First-principles data

| compound | symmetry | system | functional | volume [Å³/atom] | experiment |
|---|---|---|---|---|---|
| tetragonal SrCd2Ag | No. 123 | - | PET-OMat-S (machine-learned potential) | 26.1 | - |
| tetragonal HfVO4 | No. 123 | at 6 GPa | CHGNet 0.3.0 (machine-learned potential) | 9.9 | - |
| orthorhombic HfIrSi2 | No. 31 | - | PET-MAD-S 1.6 (machine-learned potential) | 15.1 | - |
| cubic TiV | No. 221 | - | MEAM (force field) | 16.3 | - |
| trigonal HfMoN2 | No. 164 | +0.8% biaxial strain in the (10-10) plane | PBE | 11.1 | - |
| orthorhombic WMo2N3 | No. 36 | +1.5% biaxial strain in the (001) plane | PET-OMAD-S (machine-learned potential) | 10.0 | - |
| rock-salt SnSb | - | - | r2SCAN | 28.8 | volume = 28.79 Å³/atom (diffraction) |
| C15 TaV2 | - | +2% uniaxial strain along [001] | PBEsol | 14.7 | unstrained TaV2 (Fd-3m): volume = 15.29 Å³/atom (diffraction) |
| hexagonal ZnSnN2 | No. 187 | - | vdW-DF-cx | 15.0 | - |
| orthorhombic Si2CN4 | No. 41 | +1.2% biaxial strain in the (001) plane | PW91 | 13.8 | - |
| monoclinic ordered Hf0.5Ti0.5MoO4 | No. 10 | +1.5% uniaxial strain along [001] | SevenNet-l3i5 (machine-learned potential) | 11.9 | - |
| CsSbF6 | R-3 | - | PBE | 19.0 | volume = 18.62 Å³/atom (diffraction) |